First-principles data

compound & space group & system & method & remark & highest-frequency Γ mode without LO–TO splitting [cm^-1] & experimental value \\
\hline
CoPt intermetallic & Pm-3m & - & EAM (force field) & without LO-TO splitting & 225 & - \\
tungsten molybdenum sulfide (W$_2$MoS$_6$) & P3m1 & biaxially strained by +1.5% in the (0001) plane & r2SCAN+D3(BJ) & without LO-TO splitting & 467 & - \\
Fe$_4$CoNi intermetallic & Amm2 & - & MEAM (force field) & without LO-TO splitting & 301 & - \\
Ge$_3$N$_8$Si$_3$ & P-6 & biaxially strained by -2% in the (0001) plane & PBE & without LO-TO splitting & 1000 & - \\
lead zinc telluride (PbZnTe$_2$) & P-4m2 & - & PET-MAD-S 1.6+D3(BJ) (machine-learned potential) & without LO-TO splitting & 162 & - \\
WC-type NV & - & - & PET-MAD-S 1.6 (machine-learned potential) & without LO-TO splitting & 614 & - \\
NPbSbV & P3m1 & - & PET-OMat-S (machine-learned potential) & without LO-TO splitting & 523 & - \\
ClFRb$_2$ & P4/mmm & - & PBEsol & without LO-TO splitting & 173 & - \\
CoZn intermetallic & P-6m2 & biaxially strained by +1.5% in the (0001) plane & CHGNet 0.3.0 (machine-learned potential) & without LO-TO splitting & 257 & - \\
lead hafnium nitride (Pb$_3$Hf$_3$N$_8$) & Imm2 & - & PBE & without LO-TO splitting & 710 & - \\
In5Sb4As & R3m & - & SevenNet-l3i5 (machine-learned potential) & without LO-TO splitting & 190 & - \\
Au$_2$In$_2$SSe$_3$ & C2 & - & MACE-MPA-0 (machine-learned potential) & doubtful: it relaxed to a cell whose proportions differ from the given one's by over 8%; without LO-TO splitting & 316 & - \\
tungsten molybdenum selenide (WMoSe$_4$) & P-6m2 & biaxially strained by +3.6% in the (0001) plane & LDA & without LO-TO splitting & 344 & - \\
OSeTi & F-43m & - & PBEsol & without LO-TO splitting & 269 & - \\
AsGa$_6$P$_4$Sb & Cm & at the lattice parameters of In$_6$P$_4$SbAs & r²SCAN & without LO-TO splitting & 276 & - \\
wurtzite AsIn & - & biaxially strained by +1.5% in the (0001) plane & GFN1-xTB (tight binding) & without LO-TO splitting & 227 & AsIn (P63mc): highest zone-centre phonon 217.2 cm⁻¹ (nanostructure, 78 K, Raman scattering) \\
Se & P3$_1$21 & biaxially strained by -0.75% in the (0001) plane & PBE+D3(BJ) & without LO-TO splitting & 201 & unstrained Se (trigonal, P3121): highest zone-centre phonon 237 cm⁻¹ (A1 Raman) \\
InGaAl2P4 & No. 115 & - & PET-OMat-S (machine-learned potential) & without LO-TO splitting & 447 & - \\
A7 Sb & - & biaxially strained by +0.75% in the (0001) plane & PET-MAD-S 1.6 (machine-learned potential) & without LO-TO splitting & 158 & unstrained Sb (rhombohedral beta-antimony, R-3m): highest zone-centre phonon 150.1 cm⁻¹ (Raman microscopy) \\
BiSbSe3 & - & sheet, +1.2% biaxial strain in its plane & PBEsol & without LO-TO splitting & 194 & - \\
GeO$_6$Ti$_2$ & C222 & uniaxial strain ε = -1.2% along [100] & PBEsol & without LO-TO splitting & 995 & - \\
Li$_6$O$_8$SiW & Pm & - & PET-OMAD-S (machine-learned potential) & without LO-TO splitting & 913 & - \\
strontium zirconium titanium oxide (Sr$_3$Zr$_2$TiO$_9$) & Cmmm & - & SevenNet-0 (machine-learned potential) & without LO-TO splitting & 810 & - \\
thallium lead iodide (TlPbI$_3$) & Pm-3m & at a pressure of 2 GPa & rVV10 & without LO-TO splitting & 129 & - \\